First-principles data

formula	symmetry	system	functional	result	experimental value
Au₂CuZn₄	R-3m	-	PET-MAD-S 1.6 (machine-learned potential)	incompressibility 97 GPa	-
AgCNS	Pnnm	+0.75% (001) biaxial strain	HSE06	lowest q = 0 optical phonon frequency ν_opt (minus sign if imaginary) 17.67 cm⁻¹	-
MoSi2-type Cr₂Al	-	+1.6% (110) biaxial strain	MACE-MPA-0 (machine-learned potential)	total energy per atom referenced to zero strain 6.344 meV per atom; mean in-plane normal stress in the tension-positive convention 4.856 GPa	-
Ga₃P₂Sb	I-4m2	+1.6% (001) biaxial strain	HSE03	calculated minimum direct energy gap 0.997 eV	Ga3P2Sb (alloy, F-43m): band gap = 1.65 eV (film)
Cu₄ZnAl	C2/m	(100) in-plane biaxial strain of +1.5%, no out-of-plane cell relaxation	LDA	calculated energy gap 0.00 eV	-
Zn₂Al₃InO₈	R-3m	-	MACE-MPA-0 (machine-learned potential)	mean atomic volume 10.7 Å³ per atom	-
CdSn₂ZnO₄	Pm	-	rSCAN	hole effective mass (harmonic mean over directions) 0.755 m₀	-
W₂RhAg	I4/mmm	-	PBEsol	intrinsic resistivity at 300 K 40.5 μΩ cm	-